DFT results

| formula | symmetry | case | functional | remark | result | measured |
|---|---|---|---|---|---|---|
| Y8C3OS4 | R-3m, #166 | - | r2SCAN meta-GGA | - | volume 18.5 Å³/atom | - |
| calcium zinc germanide Ca2ZnGe3 | P6/mmm, #191 | (20-21) face | r2SCAN meta-GGA | - | surface energy 0.58 J/m2 | - |
| SnAu2SeS2 | Cmc2_1, #36 | - | HSE06+D3 | - | energy of formation -0.15 eV/atom | - |
| GaLaOSe2 | Pca2_1, #29 | - | a fit to the RPA's screening (on r2SCAN's bands) | - | inverse range of the screening 1.27 Å⁻¹ | - |
| intermetallic Y4MgAg3 | Pmmm, #47 | (112) face | r2SCAN meta-GGA | - | work function 3.46 eV | - |
| neodymium nickel platinum silicide NdNiPt2Si | P4mm, #99 | (110) face, ISPIN = 1 | r2SCAN meta-GGA | - | surface energy 1.59 J/m2 | - |
| NaGaSi2O6 | C2/c | - | HSE06 hybrid DFT | - | calculated band gap 6.45 eV | - |
| sodium vanadium oxide Na3V3O8 | P-3, #147 | - | r2SCAN+U | - | largest atomic moment 1.47 μB; magnetisation 0.00 T; lead of parallel spins over the best other order -3 meV per magnetic atom | - |
| Na3B7O12 | P-1, #2 | - | r2SCAN meta-GGA | - | volume 10.6 Å³/atom | volume 10.55 Å³/atom (diffraction) |
| Ti8C4N3 | C2/m, #12 | (20-1) face | r2SCAN meta-GGA | - | surface energy 1.77 J/m2 | - |
| intermetallic BaAgInSn2 | I4mm, #107 | - | r2SCAN meta-GGA | - | volume 28.7 Å³/atom | - |
| lutetium bismuth telluride LuBiTe3 | R3m, #160 | temperature: 300 | Boltzmann equation in the hybrid HSE06+D3 | - | mean lattice thermal conductivity at 300 K by the Boltzmann equation in HSE06 2.76 W/(m K); lattice thermal conductivity in its worst direction at 300 K by the Boltzmann equation in HSE06 1.764 W/(m K); ratio of the best direction's lattice thermal conductivity to the worst's at 300 K by the Boltzmann equation in HSE06 1.85; mean width of the phonons, as a share of their frequency, at 300 K by the Boltzmann equation in HSE06 1.17 %; share of the lattice thermal conductivity that is tunnelling between modes at 300 K by the Boltzmann equation in HSE06 2.31 % | - |
| lithium hafnium nitride LiHf3N4 | I4/mmm, #139 | - | r2SCAN meta-GGA | - | volume 11.1 Å³/atom | - |
| barium titanium oxide BaTiO3 | Amm2, #38 | - | r2SCANh | - | calculated band gap 3.55 eV | BaTiO3 (P4mm): band gap 3.05 eV (ceramic, 298 K) |
| barium gold tantalum oxide Ba2AuTaO6 | P2_1/m, #11 | (001) face | r2SCAN meta-GGA | may be polar | surface energy 0.92 J/m2 | - |
| Zn2SiTe4 | I-42m, #121 | - | r2SCAN+rVV10 | - | lattice thermal conductivity in its best direction at 300 K by the Boltzmann equation in r2SCAN 6.83 W/(m K) | - |
| lapieite (NiCuSbS3) | - | - | r2SCAN meta-GGA | - | electron-phonon coupling λ with 0.1 holes per atom in r2SCAN 0.41; logarithmic mean energy of the phonons that couple with 0.1 holes per atom in r2SCAN 13.3 meV; superconducting temperature by anisotropic theory with 0.1 holes per atom in r2SCAN 0.7 K; superconducting temperature with 0.1 holes per atom in r2SCAN 0.6 K | - |
| Bi3Se2S | P-3m1, #164 | - | r2SCAN+rVV10 | - | density 7.73 g/cm³; energy above competing phases 28 meV/atom; cohesive energy 3.03 eV/atom; states at Fermi level 0.06 per eV per atom | - |
| La4IrAl | F-43m | - | Meep, on r2SCAN | - | contrast of the mask's dense lines 93.1 %; mask's difference in best focus between two pitches 15.6 nm | - |
| GaSi2As | I-42d, #122 | - | r2SCAN+rVV10 | - | density 3.91 g/cm³; energy above competing phases 223 meV/atom; cohesive energy 3.93 eV/atom | - |
| CoSnGe | F-43m | - | r2SCAN, for the best-conducting or the mean polarisation | above a zero of ε1 at 1.40 eV that is too damped to count | energy of the lowest plasmon for the best-conducting or the mean polarisation 16.97 eV | - |
| Cd4ZnO5 | Cmc21 | (310) surface | r2SCAN meta-GGA | - | surface energy 0.99 J/m2 | - |
| rutile CrO2 | P4_2/mnm, #136 | - | r2SCAN+U | - | net moment 0.67 μB/atom | saturation moment per atom 0.67 μB (approximate) |
| Pt2In3 | P-3m1 | - | phonons alone in r2SCAN, at 300 K | - | mean free path of electrons at 300 K in r2SCAN 21.0 nm | - |